intermetallic Gd2NiPd3Sn2 (Pn-3m, #224) by r2SCAN → enthalpy of formation -0.7 eV atom⁻¹
sodium copper manganese selenide NaCuMnSe2 (P2_1/m, #11) by PBE → cell volume per atom 21 A^3/atom
Li7N2Br (R-3m, #166), start: r²SCAN by GW (G₀W₀@r2SCAN) → computed bandgap 3.0 eV
lithium technetium oxide LiTcO4 (C2/c, #15) by r2SCAN → enthalpy of formation -1.7 eV atom⁻¹
tantalum iron boride Ta7Fe3B8 (P6/mmm, #191) by PBE → density 12.81 g/cc, formation energy with respect to competing phases 1 meV per atom, cohesive energy (E_coh) 7.47 eV atom⁻¹, Fermi-level density of states 0.29 per eV per atom
ZrNCl (P4/nmm, #129) by HSE06 → computed bandgap 3.4 eV [lab value: ZrNCl (R-3m): band gap 2.5 eV]
intermetallic KNa2Bi (Fm-3m, #225) by PBE → enthalpy of formation -0.4 eV atom⁻¹
lithium copper fluoride Li2CuF4 (P2_1/c, #14) by r2SCAN (remark: the magnetic order is undecided) → largest local moment 0.78 μ_B, net magnetization 0.00 T, energy gain of the FM state over the most stable alternative spin configuration 0.0 meV per magnetic atom
Co6NiPt (Fm-3m) by r2SCAN → cell volume per atom 12 A^3/atom
iron chromium fluoride Fe3Cr2F15 (C2/c, #15) by r2SCAN+U → density 3.77 g/cc, formation energy with respect to competing phases 2 meV per atom
copper zinc chloride Cu2ZnCl4 (I-42m, #121) by r2SCAN → net spin moment 0.0 μ_B/atom
strontium calcium iron oxide SrCaFe2O4 (I4/mmm, #139) by r2SCAN+U+rVV10 → cell volume per atom 13 A^3/atom
BaSrZr2N4 (R-3m) by r2SCAN → enthalpy of formation -1.4 eV atom⁻¹
Mg2Ni5ZnB (I4/mmm) by r2SCAN → cell volume per atom 12 A^3/atom
strontium scandium oxide SrSc2O4 (Pnma, #62) by r2SCAN → ε∞ (r2SCAN) 4.19
NaSi2O4(OH)·H2O (Fdd2, #43) by an optimally tuned hybrid (PBE-based) → excess of the minimum direct energy gap over Eg as predicted by the optimally tuned hybrid 0.02 eV, SR exact-exchange weight from optimal tuning 36.5 %, mean-square spread of the Wannier orbital chosen for optimal tuning 1.36 Å²
intermetallic NdPtSn (P-62m, #189) by PBE → density 10.85 g/cc, formation energy with respect to competing phases -118 meV per atom, Fermi-level density of states 0.33 per eV per atom
CuHgPS4 (I-4) by a fit to the RPA's screening (on r2SCAN's bands) → inverse screening length μ 1.24 Å⁻¹
cesium vanadium tungsten chloride CsVWCl7 (P4_2/mmc, #131) by r2SCAN+rVV10 → net spin moment 0.1 μ_B/atom
La3Mn2Si2H4 (I4/mmm, #139) by r2SCAN → largest local moment 3.64 μ_B, net magnetization 0.00 T, absolute value of the spin polarization at EF 0.0 %, energy gain of the FM state over the most stable alternative spin configuration -249 meV per magnetic atom
barium strontium titanium nitride BaSr2Ti2N5 (I4/mmm, #139) by r2SCAN → net spin moment 0.1 μ_B/atom
ludlockite PbFe4As10O22 by r2SCAN+U+rVV10 → density 4.66 g/cc, formation energy with respect to competing phases -6 meV per atom [lab value: density 4.4 g/cm³ (ludlockite, measured specific gravity)]
manganese iron vanadium oxide Mn3Fe2VO8 (R3m, #160) by r2SCAN+U → largest local moment 4.06 μ_B, net magnetization 1.04 T, energy gain of the FM state over the most stable alternative spin configuration -112 meV per magnetic atom
Os3Sb2As4 (P2_1/c, #14) by r2SCAN → shear modulus of elasticity 116 GPa, elastic modulus (E) 282 GPa